{"formula": "rhombohedral ScY₃O₆", "sg": "R3̄", "case": "point defect Au_Sc (site 1 of 2), substituted fraction x = 1/4", "xc": "DFT-HSE06", "remark": "doubtful", "theoretical largest energy gap near the Fermi level [eV]": 2.417}
{"formula": "wurtzite InP", "sg": "P63mc", "case": "Hg substituting for In, 1 in 24", "expt.": "InP (P63mc): band gap = 1.42 eV (nanostructure, 300 K, photoluminescence)", "xc": "BEEF-vdW", "theoretical largest energy gap near the Fermi level [eV]": 0.648, "theoretical energy gap between occupied and unoccupied states [eV]": 0.000}
{"formula": "CsLiZrF6", "sg": "P312", "case": "neutral Li interstitial, 27-atom cell", "xc": "DFT-HSE06", "theoretical largest energy gap near the Fermi level [eV]": 6.858, "theoretical energy gap between occupied and unoccupied states [eV]": 1.540, "total magnetic moment per cell [μB]": 1, "maximum local spin moment [μB]": 0.694}
{"formula": "tetragonal AlLi₂BS₄", "sg": "I4̄", "case": "point defect Ge_B, substituted fraction x = 1/8", "xc": "DFT-HSE06", "theoretical largest energy gap near the Fermi level [eV]": 2.518, "theoretical energy gap between occupied and unoccupied states [eV]": 0.940, "total magnetic moment per cell [μB]": 1, "maximum local spin moment [μB]": 0.203}
{"formula": "cubic Ba₂PoMnO₆", "sg": "Fm3̄m", "xc": "DFT-HSE06", "remark": "not the ground state", "theoretical largest energy gap near the Fermi level [eV]": 1.226, "theoretical energy gap between occupied and unoccupied states [eV]": 1.226, "maximum local spin moment [μB]": 2.867}
{"formula": "Cs3RbBr4", "sg": "Cmmm", "xc": "HSEsol", "theoretical largest energy gap near the Fermi level [eV]": 5.274, "theoretical energy gap between occupied and unoccupied states [eV]": 5.274}
{"formula": "rhombohedral magnesium cyanamide", "sg": "R3̄m", "case": "point defect Se_Mg, 6.25% Se doping", "xc": "DFT-HSE06", "theoretical largest energy gap near the Fermi level [eV]": 3.234, "theoretical energy gap between occupied and unoccupied states [eV]": 3.234}
{"formula": "triclinic Zn₄Hg₆Mg₄SbTe₁₃", "sg": "P1", "xc": "DFT-HSE06", "theoretical largest energy gap near the Fermi level [eV]": 0.987, "theoretical energy gap between occupied and unoccupied states [eV]": 0.000}
{"formula": "rhombohedral Sb₂Se₂Te", "sg": "R3m", "xc": "SG4", "theoretical largest energy gap near the Fermi level [eV]": 0.437, "theoretical energy gap between occupied and unoccupied states [eV]": 0.437}
{"formula": "beta-aluminium titanate", "case": "point defect Cu_Al, substituted fraction x = 1/12", "xc": "DD-PBE0", "remark": "doubtful", "theoretical largest energy gap near the Fermi level [eV]": 3.188}
{"formula": "GaAlAs2", "sg": "Pm", "case": "neutral Ga vacancy (site 3 of 3), 48-atom cell", "xc": "DFT-HSE06", "theoretical largest energy gap near the Fermi level [eV]": 1.695, "theoretical energy gap between occupied and unoccupied states [eV]": 0.000}
{"formula": "tetragonal SnCdNaKS₄", "sg": "I4̄", "xc": "DFT-HSE06", "theoretical largest energy gap near the Fermi level [eV]": 3.069, "theoretical energy gap between occupied and unoccupied states [eV]": 3.069}
{"formula": "SrSc2TiO6", "sg": "Pmn21", "case": "K substituting for Sr, 1 in 4", "xc": "DFT-PBEsol", "theoretical largest energy gap near the Fermi level [eV]": 2.921, "theoretical energy gap between occupied and unoccupied states [eV]": 0.086}
{"formula": "trigonal NaK₃P₂O₆F₂", "sg": "P3̄m1", "xc": "DFT-HSE06", "theoretical largest energy gap near the Fermi level [eV]": 6.512, "theoretical energy gap between occupied and unoccupied states [eV]": 6.512}
{"formula": "orthorhombic Zn₃Se₂Te", "sg": "C222", "case": "neutral point defect Vac_Zn (next to 3 Se and 1 Te), simulation box of 24 atoms", "xc": "DFT-PBEsol", "theoretical largest energy gap near the Fermi level [eV]": 1.107, "theoretical energy gap between occupied and unoccupied states [eV]": 0.000}
{"formula": "RbK4CuSb2", "sg": "R-3m", "xc": "DFT-HSE06", "theoretical largest energy gap near the Fermi level [eV]": 1.482, "theoretical energy gap between occupied and unoccupied states [eV]": 1.482}